compound & space group & system & theory & remark & result & expt. \\
\hline
intermetallic LaAl & P6$_{3}$/mmc & - & PBEsol & - & volume 25 Å³ per atom & - \\
Al$_{2}$BSb$_{3}$ & I-4m2 & - & r2SCAN & without LO-TO splitting & top optical phonon 508 cm⁻¹ & - \\
27R-SiC & R3m & +2% uniaxial strain along [0001], other dimensions held & Tersoff (force field) & - & energy relative to the unstrained cell 6.833 meV/atom; uniaxial stress, positive in tension 10.42 GPa & - \\
ordered Sn$_{0.25}$Si$_{0.75}$ & Imm2 & ε_[001] = -1.6%, uniaxial & r2SCAN+rVV10 & - & volume 23 Å³ per atom & - \\
intermetallic Ni$_{2}$AuCd & P4/mmm & ε_[100] = +1%, uniaxial & PET-MAD-S 1.6 (machine-learned potential) & without LO-TO splitting & top optical phonon 223 cm⁻¹ & - \\
intermetallic Nb$_{2}$PtAl$_{3}$ & Cmmm & - & PET-OMAD-S (machine-learned potential) & - & volume 16 Å³ per atom & - \\
Ag$_{6}$Au$_{2}$Te$_{3}$Se & No. 146 & - & PET-OMat-S (machine-learned potential) & - & shear modulus (Hill average) 6.98 GPa; Young's modulus (Hill average) 19.84 GPa; highest zone-centre vibration of the computed cell 193.5 cm⁻¹; energy of mixing from Ag3AuSe2 and Ag3AuTe2 in the R32 structure 0.829 meV/atom; Poisson's ratio (Hill average) 0.421; longitudinal speed of sound in a polycrystal 2.494 km/s & - \\
Ti3Pt4 & I4/mmm & +1.6% uniaxial strain along [100], other dimensions held & BEEF-vdW & - & calculated band gap 0.0 eV & - \\
intermetallic LaTaNbAu$_{2}$ & I-4m2 & - & optB88-vdW & - & volume 22 Å³ per atom & - \\
magnesium nickel oxide (MgNiO$_{2}$) & I4$_{1}$/amd & - & rigid-ion Morse (force field) & not the ground state & lowest optical phonon at the zone centre (negative if imaginary) 187.7 cm⁻¹ & - \\
AlB$_{2}$P$_{3}$ & P3m1 & ε_[0001] = +0.75%, uniaxial & PET-OMat-S (machine-learned potential) & - & volume 15 Å³ per atom & - \\
CdS & R3m & +0.75% biaxial strain in the (0001) plane & HSE06 & - & lattice constant a 4.199 Å; lattice constant c 50.51 Å; density 4.666 g/cm³; mean distance to the nearest neighbour 2.556 Å; shortest distance from S to its first shell of neighbours 2.555 Å; longest distance from S to its first shell of neighbours 2.559 Å & unstrained CdS (hexagonal, P63mc): density 4.8 g/cm³ \\
Ag$_{3}$SbTe$_{3}$ & R3c & - & PBEsol & without LO-TO splitting & top optical phonon 160 cm⁻¹ & - \\
A15 SnZr$_{3}$ & - & - & r2SCAN & - & volume 22 Å³ per atom & volume 22.31 Å³/atom (diffraction) \\
NiAs-type CuSn & P6$_{3}$/mmc & (0001)-plane biaxial strain: -1% & HISS & - & calculated band gap 0.0 eV & - \\
1T-hafnium(IV) selenide & P-3m1 & [11-20] axis strained by -2.4%, remaining dimensions unchanged & HLE17 & - & calculated band gap 0.6 eV & unstrained HfSe2 (P-3m1): band gap 1.13 eV \\
barium cobalt oxide (BaCoO$_{2}$) & Cmcm & - & PBEsol & without LO-TO splitting & top optical phonon 602 cm⁻¹ & - \\
Cl$_{6}$GeK$_{2}$Zn & R3 & - & MS-B86bl & - & calculated smallest direct gap 4.404 eV & - \\
CdIn2GeO6 & R-3 & on the lattice of CdIn2SnO6 & r2SCAN & - & calculated smallest direct gap 1.109 eV & - \\
TaPd2Al & P4/mmm & -1% biaxial strain in the (001) plane & r2SCAN & without LO-TO splitting & top optical phonon 306 cm⁻¹ & - \\
ordered Ta$_{0.5}$Nb$_{0.5}$W$_{3}$ & Cmmm & - & HSE06 & - & calculated band gap 0.0 eV & - \\
zinc orthosilicate-III & Pnma & strained +1.5% in shear between [001] and [010] & r2SCAN & - & energy relative to the unstrained cell 0.369 meV/atom; shear stress 0.637 GPa & - \\
ordered Mg$_{0.75}$Cd$_{0.25}$S$_{0.25}$Te$_{0.75}$ & R3m & - & r2SCAN+D3(BJ)-ATM & - & lowest optical phonon at the zone centre (negative if imaginary) 49.49 cm⁻¹; mean electronic relative permittivity 5.267; long-wavelength refractive index (mean over directions) 2.295; birefringence (extraordinary less ordinary index) -0.046 & - \\
calcium rhodium thallium silicide (CaRh$_{2}$TlSi) & I4mm & at 5 GPa & HSE06 & without LO-TO splitting & top optical phonon 399 cm⁻¹ & - \\
zircon-type hafnium(IV) silicate & - & ε_[001] = +1.5%, uniaxial & B3PW91 & - & calculated band gap 7.4 eV & unstrained HfSiO4 (amorphous): band gap 6.0 eV \\
Cs5CuO2Te & P4/mmm & at 0.5 GPa & MN15-L & - & calculated band gap 0.0 eV & - \\
CdPSb & C2 & [100] axis strained by +1.5%, remaining dimensions unchanged & HSE06 & - & mean distance to the nearest neighbour 2.472 Å; shortest distance from Cd to its first shell of neighbours 2.676 Å; longest distance from Cd to its first shell of neighbours 2.957 Å & - \\
ordered Cd$_{0.75}$Zn$_{0.25}$S$_{0.75}$Te$_{0.25}$ & P3m1 & - & LDA & doubtful: it includes the strain energy of another functional's geometry & energy of formation -0.6 eV per atom & - \\
HfMoS3Te & P3m1 & at 4 GPa & HSE06+D3(BJ) & - & volume 19 Å³ per atom & - \\
AsBa$_{2}$I & R-3m & - & r2SCAN & - & calculated band gap 1.5 eV & - \\
mercury tin bismuth antimonide (HgSnBiSb) & I2$_{1}$2$_{1}$2$_{1}$ & - & r2SCAN+SOC & - & volume 37 Å³ per atom & - \\
zirconium niobium antimonide (ZrNbSb) & I4/mmm & (100)-plane biaxial strain: -1% & PBEsol+DMFT & - & largest lasting moment of a d shell in the paramagnet 0.095 μB; largest instantaneous moment of a d shell 1.704 μB; mass enhancement of the quasiparticles 1.050 & - \\